First-principles data

At the r²SCAN level, chalcopyrite BeSiP$_2$ shows a CBM effective mass of 0.36 mₑ.
According to rev-vdW-DF2, YBi$_2$O$_4$Br [P4/mmm] has a density ρ of 7.75 g/cm^3 and a decomposition energy (negative if stable) of -66 meV/atom.
At the r2SCAN+U level, Li2MnBr4 [I-4] shows a density ρ of 3.24 g/cm^3 and a decomposition energy (negative if stable) of 35 meV/atom.
At the r2SCAN, from the Fermi surface level, La$_3$GeN [Pnma] shows a mean plasma frequency of 1.84 eV.
At the PBEsol level, Ti$_2$TlC [P6$_3$/mmc] shows a phonon-limited resistivity along the most conductive direction at 300 K of 8.35 μΩ-cm, a ρ$_{max}$/ρ$_{min}$ over crystal directions of 4.73, a ρ$_{ph}$(77 K) from Ziman's resistivity formula of 1.15 μΩ-cm, a phonon-limited temperature coefficient of resistivity α (300 K) of 0.42 % per K, an electron momentum relaxation time at 300 K (Drude model) of 34.3 fs and a DFT-PBEsol intraband plasma frequency of 3.55 eV.
According to r²SCAN, Tc$_4$RuB$_2$ [C2/c] has a density ρ of 10.35 g/cm^3, a decomposition energy (negative if stable) of 78 meV/atom, a crystal binding energy relative to isolated atoms of 6.48 eV atom⁻¹ and a total density of states (TDOS) at E$_F$ of 0.75 per eV per atom.
According to PBEsol, at 300 K with vibrations, LaRe$_2$Si$_2$ [Imma] has a mean atomic volume at T = 300 K from the PBEsol functional with lattice vibrations of 18.24 Å3/atom. In the lab, it shows a volume of 18.08 Å³/atom (diffraction).
At the r²SCAN level, Ba$_6$AlSi$_5$ [Amm2] shows a transport spin polarisation P$_t$ (negative for minority spin) of 0.0 %, a min. plasma freq. over all directions of 0.71 eV, an ω$_p$ (maximum over directions) of 2.77 eV, a resistivity scaling figure of merit ρ$_0$ × λ of 49.7 10⁻¹⁶ Ω m², a product of bulk resistivity and mean free path along the most favourable axis of 28.0 10⁻¹⁶ Ω m² and a resistivity × electron MFP, worst axis of 249.1 10⁻¹⁶ Ω m².
At the PBEsol level, Ca$_3$Rh$_2$Ge$_3$ [Cmcm] shows a mean atomic volume of 20.2 Å3/atom.
At the Boltzmann equation in PET-MAD, on a structure that the potential relaxed and DFT didn't level, BaHgIn$_2$P$_2$ [R$\bar{3}$m] (temperature: 300) shows a proportion of lattice thermal conductivity due to interband phonon tunnelling at 300 K (Boltzmann transport, machine-learned interatomic potential) of 2 %, a Γ$_{4ph}$/Γ$_{total}$ of heat-carrying modes (300 K, BTE, ML potential) of 9 % and a κ-weighted median phonon MFP (MLIP, BTE, 300 K) of 47.8 nm.
According to r2SCAN+rVV10, CsCuMoS$_4$ [I$\bar{4}$] has a formation enthalpy of -0.89 eV atom⁻¹.
At the HSE06 level, AgTaO3 [R-3c] shows a calculated smallest valence-to-conduction band separation at the same k-point of 3.54 eV.
According to r2SCAN+rVV10 with independent particles and HSE06's gap, at 589 nm, Ca(N3)2 [Fddd] has an optical birefringence at λ = 589 nm (provided ħω is below the direct bandgap) of 0.736 and a real part of the refractive index at 589 nm (provided the direct gap exceeds the photon energy) of 2.00.
According to r²SCAN, Li$_2$HF [Pmc2$_1$] has a density ρ of 1.41 g/cm^3, a decomposition energy (negative if stable) of 47 meV/atom and a crystal binding energy relative to isolated atoms of 3.37 eV atom⁻¹.
According to PBEsol, AgOsO$_3$ [Fd$\bar{3}$m] (wavelength: 555, thickness: 200) has a minimum plasma energy over polarizations of 2.87 eV, a median-to-maximum ratio of the plasma frequencies along the three principal axes of 1, an energy width ΔE of the transparent range above the lowest plasmon resonance of 0.00 eV, a R at 555 nm of 41 %, a plasmonic quality factor −ε$_1$/ε$_2$ at 555 nm of 0.11 and a CIELAB L* of 65.
According to r2SCAN+rVV10, ZrHSe [P$\bar{6}$m2] has a magnetic moment per atom of 0.00 μB per atom.